Simulation summary

We ran PET-OMAD-S (machine-learned potential) on tetragonal ordered PbTe<sub>0.5</sub>S<sub>0.5</sub> in P4/mmm and found that its volume is 30.0 Å^3/atom.
We ran PET-OMAD-S (machine-learned potential) on trigonal Ge<sub>2</sub>Na in P-3m1 (remark: without LO-TO splitting) and found that its maximum zone-center phonon frequency (no LO-TO splitting) is 245 cm-1.
When half-Heusler LuPtSb is calculated with HSE03, the calculated energy band gap is 0.44 eV.
When K in Im-3m (at 2 GPa) is calculated with PET-OMAD-S (machine-learned potential), the volume is 51.1 Å^3/atom. Experiment gives K (Im-3m) at ambient pressure a volume of 75.62 Å³/atom (diffraction).
We ran PBEsol on cubic In<sub>3</sub>N<sub>4</sub>Zr in Pm-3m and found that its volume is 12.7 Å^3/atom.
We ran WC on rutile zinc difluoride in P4<sub>2</sub>/mnm and found that its calculated energy band gap is 3.49 eV. In the lab, ZnF2 (P42/mnm) shows a band gap of 7.0 eV.
We ran PBEsol on MoSi2-type PdTi<sub>2</sub> (+1.5% biaxial strain in the (001) plane, other dimensions held) (remark: without LO-TO splitting) and found that its maximum zone-center phonon frequency (no LO-TO splitting) is 303 cm-1.
We ran LDA on tetragonal Cu<sub>2</sub>TaTi in P4/mmm and found that its volume is 13.8 Å^3/atom.
When Sr2AsI in R-3m is calculated with PBEsol (remark: without LO-TO splitting), the maximum zone-center phonon frequency (no LO-TO splitting) is 152 cm-1.
We ran RPBE on rhombohedral ordered Sc<sub>0.5</sub>Ga<sub>0.5</sub>N in R-3m (-0.5% biaxial strain in the (0001) plane) and found that its elastic strain energy is 0.866 meV atom⁻¹ and its average in-plane normal stress (+ tensile, − compressive) is -2.340 GPa.
When NiCuAl2 in P-6m2 is calculated with r2SCAN (remark: doubtful), the mean Fermi speed is 5.847 10⁵ m/s.
When fluorite-type copper dialuminide in Fm-3m is calculated with EAM (force field), the volume is 17.0 Å^3/atom. In the lab, CuAl2 (I4/mcm) shows a volume of 14.96 Å³/atom (diffraction).
We ran PBE on tetragonal Al<sub>2</sub>As<sub>2</sub>InN in I-4m2 and found that its incompressibility is 80 GPa.
When AlAs (aluminum arsenide) is calculated with PBEsol, the unit-cell parameter a is 5.680 Å, the ρ is 3.695 g/cm^3, the average nearest-neighbor distance is 2.459 Å, the shortest Al nearest-neighbour distance is 2.459 Å and the first-shell Al bond distance (max.) is 2.459 Å. Experiment gives AlAs (F-43m) a = 5.62 Å (zincblende, 298 K) and a density of 3.73 g/cm³ (300 K).
We ran PBEsol on hexagonal PbS<sub>2</sub>Zn in P6<sub>3</sub>mc and found that its enthalpy of formation is -0.49 eV/atom.
We ran PET-OMAD-S (machine-learned potential) on tetragonal CN<sub>3</sub>Nb<sub>4</sub> in P4/mmm and found that its min. optical phonon freq. at Γ (imag. as negative) is -206.1 cm-1.
We ran PBEsol on TiNbRu2 in P4/mmm and found that its Debye temperature from elastic wave velocities is 409.4 K.
When hexagonal MgTi<sub>2</sub> in P6<sub>3</sub>/mmc is calculated with PBEsol, the density of electronic states g(E) within roughly 0.2 eV on either side of the Fermi level is 1.767 states/eV per atom, the spin polarization P close to the Fermi level is -9.81 % and the largest atomic spin magnetic moment is 0.282 Bohr magnetons.
When InAlP2 in P3m1 is calculated with SCAN, the m<sub>h</sub>* (harmonic average over directions) is 0.329 m₀.
We ran LDA on MgZnSe2 in P3m1 and found that its electron band mass is 0.13 m₀.
We ran PET-MAD-S 1.6 (machine-learned potential) on NbVRuC in P-6m2 and found that its incompressibility is 233 GPa.
We ran r2SCAN on tetragonal CsF<sub>4</sub>H<sub>2</sub>K in I422 and found that its electron band mass is 0.54 m₀.
We ran PBEsol on rhombohedral ZnSiN<sub>2</sub> (zinc silicon nitride) in R3m (-4.5% biaxial strain in the (0001) plane) and found that its Voigt–Reuss–Hill shear modulus is 98.50 GPa, its E<sub>VRH</sub> is 259.7 GPa, its stiffness matrix element C11 is 413.0 GPa, its stiffness matrix element C12 is 165.6 GPa and its stiffness matrix element C13 is 130.1 GPa.
We ran BLYP on Cs2AgBiCl6 double perovskite in Fm-3m and found that its volume is 35.1 Å^3/atom. Measurements on it find a volume of 31.43 Å³/atom (293 K, diffraction).